orthorhombic ordered Sn$_{0.5}$Si$_{0.5}$O$_2$ [No. 65] by DFT-LDA → computed smallest direct gap 2.414 eV
hexagonal NaNbS$_2$ [No. 194], Mg-on-Na substitution, 1-in-8 replacement by r2SCAN meta-GGA → substitution energy E$_{sub}$ 1.4 eV
monoclinic ordered PbSi$_{0.5}$Ge$_{0.5}$O$_4$ [No. 6] by DFT-LDA → average distance d$_{avg}$ from Si to the 6 nearest atoms 1.843 angstrom, average distance d$_{avg}$ from Ge to the 6 nearest atoms 1.919 angstrom
GeSi3O8 [C2/m], neutral O vacancy (site 1 of 3), 36-atom cell, from the pure elements by SCAN (remark: doubtful: it includes the strain energy of another functional's geometry) → energy of formation 5.7 eV
rhombohedral SnZnSe$_2$ [No. 160], two-dimensional (2D) nanosheet, 4L by HSE06 hybrid DFT (remark: doubtful: the step to a band edge, which was taken from another method's bands, may not hold here) → computed energy band gap 0.0 eV
tetragonal HfNbCN [No. 123] by PET-OMat-S (machine-learned potential) (remark: without LO-TO splitting) → maximum zone-center phonon frequency (no LO-TO splitting) 527 cm-1
InCu3O2 [R-3m] by GGA-PBEsol → N(E) within ~0.4 eV of E$_F$ 0.083 states/eV per atom
beta′-CuZn by MACE-MPA-0 (machine-learned potential) → ΔH$_f$ -0.1 eV/atom [experimental value: formation enthalpy -23.9 kJ/mol, or -0.124 eV/atom]
orthorhombic Ru$_2$PtNi [No. 47] by MACE-MPA-0 (machine-learned potential) (remark: without LO-TO splitting) → maximum zone-center phonon frequency (no LO-TO splitting) 193 cm-1
α-quartz SiO$_2$(0001) surface [No. 154], 10.9 Å thin film by LAK → electron affinity (EA) 4.3 eV [experimental value: SiO2 (phase not stated): electron affinity 0.9 eV]
C15 CaAl$_2$, neutral Al vacancy defect, Al-rich limit, 24-atom supercell by DFT-LDA → energy of formation 1.5 eV
B11 ZrAg [P4/nmm], In substituting for Ag, 1 in 16 by r2SCAN+D3(BJ)-ATM (remark: doubtful: it includes the strain energy of another functional's geometry) → substitution energy E$_{sub}$ -0.1 eV
2H-SiC(10$\bar{1}$0) surface [No. 186], hydrogen-terminated film, 13.3 Å thick by r2SCAN+D4 → computed energy band gap 3.0 eV [experimental value: bulk SiC (2H, P63mc): band gap 3.3 eV (298 K, indirect, approximate)]
Pb3SSeTe [I4mm], (100) face, 4.4-Å-thick slab by HSE06 hybrid DFT → computed smallest direct gap 1.982 eV
wurtzite BP by DFT-LDA (remark: doubtful: it includes the strain energy of another functional's geometry) → ΔH$_f$ -0.4 eV/atom [experimental value: BP (F-43m): formation enthalpy -115 kJ/mol (give or take 0.024, from β-rhombohedral boron and white phosphorus, at 298 K, by fluorine combustion calorimetry)]
NiSbS [P213], Fe substituting for Ni, 1 in 8 by PET-OMat-S (machine-learned potential) → substitution energy E$_{sub}$ 0.1 eV
hexagonal Li3Sb [P63/mmc] by MACE-MPA-0+D3(BJ) (machine-learned potential) → cell volume per atom 18 Å^3/atom [experimental value: volume 19.88 Å³/atom (diffraction)]
monoclinic ordered In$_{0.5}$Ga$_{0.5}$N [No. 8] by PET-OMAD-S (machine-learned potential) → bulk modulus B 151 GPa
WGeSi [Cm], Sb substituting for Ge (site 3 of 5), 20% Sb by r2SCAN meta-GGA → N(E) within ~0.4 eV of E$_F$ 0.189 states/eV per atom
orthorhombic PbO, Ag-on-Pb substitution, 1-in-16 replacement by r2SCAN+rVV10 → substitution energy E$_{sub}$ 3.3 eV
HfNbN2 [P-3m1], (11-20) surface, 7.5 Å film by GGA-PBE → N(E) within ~0.2 eV of E$_F$ 0.681 states/eV per atom
monoclinic MoAsP [No. 8] by optB88-vdW (remark: doubtful: it includes the strain energy of another functional's geometry) → ΔH$_f$ -0.3 eV/atom
orthorhombic ordered Sr$_2$Mg$_{0.5}$Zn$_{0.5}$N$_2$(100) surface [No. 65], 8.1 Å thin film by PET-MAD-S 1.6+D3(BJ) (machine-learned potential) → surface energy σ 0.7 J/m^2
ZrFePdSi2 [I-4m2], (100) surface, 7.7 Å film by GGA-PBEsol (remark: doubtful) → N(E) within ~0.2 eV of E$_F$ 0.868 states/eV per atom